Na6Sn2Se7 (C2/c): theory against experiment

Volume. Calculations give 27.41 Å³/atom with r2SCAN+rVV10. In the lab it is 28.09 Å³/atom (diffraction).